DFT results

According to DFT-r2SCAN, AgCrSnSe2S2 (Imm2) has a shear modulus μ of 27 GPa and a modulus of elasticity in tension of 72 GPa.

According to DFT-r2SCAN, Ti3SnO (Pm-3m) has a shear modulus μ of 76 GPa and a modulus of elasticity in tension of 191 GPa.

According to r2SCAN+U, CuMnO2 (C2/m) has a shear modulus μ of 44 GPa and a modulus of elasticity in tension of 117 GPa.

At the DFT-PBEsol level, CrMnB2 (Amm2) shows a shear modulus μ of 213 GPa and a modulus of elasticity in tension of 514 GPa.

At the DFT-r2SCAN level, K2SrCdP2 (Pmc21) shows a shear modulus μ of 20 GPa and a modulus of elasticity in tension of 50 GPa.

At the DFT-r2SCAN level, BaAl(BO3)F2 (P-62c) shows a shear modulus μ of 43 GPa and a modulus of elasticity in tension of 109 GPa.

At the DFT-r2SCAN level, UAl (Pmma) shows a shear modulus μ of 96 GPa and a modulus of elasticity in tension of 221 GPa.

According to DFT-PBEsol, Zr2Ge (I4/mcm) has a shear modulus μ of 88 GPa and a modulus of elasticity in tension of 216 GPa.

At the DFT-r2SCAN level, InHf4N3 (P63/mmc) shows a shear modulus μ of 122 GPa and a modulus of elasticity in tension of 304 GPa.

According to r2SCAN+rVV10, Tl3GeTe3 (P-1) has a shear modulus μ of 8 GPa and a modulus of elasticity in tension of 20 GPa.

At the DFT-r2SCAN level, PbLa2S4 (I-42d) shows a shear modulus μ of 29 GPa and a modulus of elasticity in tension of 77 GPa.

At the DFT-r2SCAN level, Rh2Si (Pnma) shows a shear modulus μ of 80 GPa and a modulus of elasticity in tension of 217 GPa.

According to DFT (LDA), Y4SnTe3 (Cmmm) has a shear modulus μ of 37 GPa and a modulus of elasticity in tension of 93 GPa.

At the DFT-r2SCAN level, ZrMn6Ge6 (P6/mmm) shows a shear modulus μ of 103 GPa and a modulus of elasticity in tension of 250 GPa.

At the DFT-r2SCAN level, Ca5Al2Sb6 (Pbam) shows a shear modulus μ of 26 GPa and a modulus of elasticity in tension of 65 GPa. As measured, it has a shear modulus of 24.8 GPa (polycrystal, 300 K, ultrasonic sound velocities).

At the r2SCAN+rVV10 level, PdTeI2 (P-1) shows a shear modulus μ of 11 GPa and a modulus of elasticity in tension of 28 GPa.

At the DFT-r2SCAN level, In6WO12 (R-3) shows a shear modulus μ of 70 GPa and a modulus of elasticity in tension of 184 GPa.

According to DFT-r2SCAN, full-Heusler Co2MnSb has a shear modulus μ of 89 GPa and a modulus of elasticity in tension of 231 GPa.

According to r2SCAN+U, Sr2FeAlO6 (Fm-3m) has a shear modulus μ of 113 GPa and a modulus of elasticity in tension of 276 GPa.

According to DFT-r2SCAN, Na2BaSiS4 (I-42m) has a shear modulus μ of 15 GPa and a modulus of elasticity in tension of 40 GPa.

At the DFT-r2SCAN level, La6P5 (C2/m) shows a shear modulus μ of 37 GPa and a modulus of elasticity in tension of 93 GPa.

According to r2SCAN+rVV10, ZnMnTe2 (P-4m2) has a shear modulus μ of 17 GPa and a modulus of elasticity in tension of 46 GPa.

According to DFT-r2SCAN, HfZr2N3 (P-3m1) has a shear modulus μ of 161 GPa and a modulus of elasticity in tension of 403 GPa.

According to DFT-r2SCAN, Ba3Pd6Pb5 (Immm) has a shear modulus μ of 16 GPa and a modulus of elasticity in tension of 44 GPa.

According to DFT-r2SCAN, La5Si3 (I4/mcm) has a shear modulus μ of 29 GPa and a modulus of elasticity in tension of 74 GPa.

According to DFT-r2SCAN, ordered LaI1.5Cl1.5 (Cm) has a shear modulus μ of 9 GPa and a modulus of elasticity in tension of 22 GPa.

At the r2SCAN+rVV10 level, Rb2Te3 (Pnma) shows a shear modulus μ of 8 GPa and a modulus of elasticity in tension of 21 GPa.

At the r2SCAN+rVV10 level, Nb2Te9 (P-1) shows a shear modulus μ of 10 GPa and a modulus of elasticity in tension of 25 GPa.

At the r2SCAN+U level, ZnMnTi2O6 (R3) shows a shear modulus μ of 65 GPa and a modulus of elasticity in tension of 175 GPa.

At the r2SCAN+rVV10 level, Zn3(PO4)2 (zinc phosphate) (C2/c) shows a shear modulus μ of 32 GPa and a modulus of elasticity in tension of 79 GPa.

At the DFT-r2SCAN level, Ni2B (Pnma) shows a shear modulus μ of 89 GPa and a modulus of elasticity in tension of 240 GPa.

According to DFT-r2SCAN, LaZnPO (P4/nmm) has a shear modulus μ of 45 GPa and a modulus of elasticity in tension of 113 GPa.